Within HSE, Br₇Sb₃Se (P3m1, No. 156) is found to have a theoretical band-gap energy of 2.4 eV.
The (100) surface of B₅GeSi (P2₁/c, No. 14) was studied in r²SCAN, where its IP equals 4.8 eV.
Within HSE, Li2Mg3Al2Te2Se5 (P-3m1) is found to have a theoretical minimum vertical gap between the valence and conduction bands of 2.22 eV.
As₈GaGe₇Nb₅Ta₃ (Pm, No. 6) was studied in r²SCAN, where its magnetization M equals 0.0 Bohr magnetons per atom.
Within r²SCAN+rVV10, TiNb12Se25 (Pm) is found to have a heat of formation of -1.0 eV/atom.
Within r²SCAN+rVV10, Dy2NF2 (P-3m1) (remark: 4f moments left out) is found to have a magnetization M of 0.0 Bohr magnetons per atom.
Within BEEF-vdW against the same structure relaxed again, thortveitite-type In2Ge2O7 (C2/m) (compare: structure) is found to have a BEEF-vdW energy relative to the lower-energy structure reported in its trial of -32 meV per atom.
TlInCl2 (Fm-3m) was studied in r²SCAN+rVV10, where its incompressibility equals 31 GPa.
BiCuLiS₄Sb (Pmn2₁, No. 31) was studied in r²SCAN+D4, where its mass per unit volume equals 5.08 g cm⁻³ and its energy relative to competing phases equals 24 meV per atom.
Within r²SCAN+rVV10, In₃Te₂ (P3̄m1, No. 164) (spin-unpolarized) is found to have a heat of formation of -0.3 eV/atom.
Within r²SCAN, GaInSeTe (Pnma, No. 62) is found to have an incompressibility of 17 GPa.
Within rev-vdW-DF2, mercury sulfide (Pnma, No. 62) is found to have a heat of formation of -0.1 eV/atom. As measured, HgS (cinnabar, P3121) has a formation enthalpy of -13.9 kcal/mol (298 K).
Within r²SCAN+rVV10, silver antimony selenide (R3̄m, No. 166) is found to have an incompressibility of 69 GPa.
copper monotelluride (P3̄m1, No. 164) (spin-unpolarized) was studied in r²SCAN, where its volume equals 24 Å³ per atom. Measurements on CuTe (Pmmn) find a volume of 22.45 Å³/atom (diffraction).
Be₂Fe₅Ta₃ (P4/mbm, No. 127) was studied in r²SCAN, where its maximum atomic magnetic moment μ_max equals 1.61 Bohr magnetons, its saturation magnetic polarisation Js equals 0.08 T, its magnitude of the spin polarization at the Fermi level equals 4 % and its energy of the lowest non-ferromagnetic order relative to the ferromagnetic state equals -40 meV per magnetic atom.
Within r²SCAN, the (100) surface of Fe3CoB8 (Pm) is found to have a specific surface energy of 2.2 J/m^2.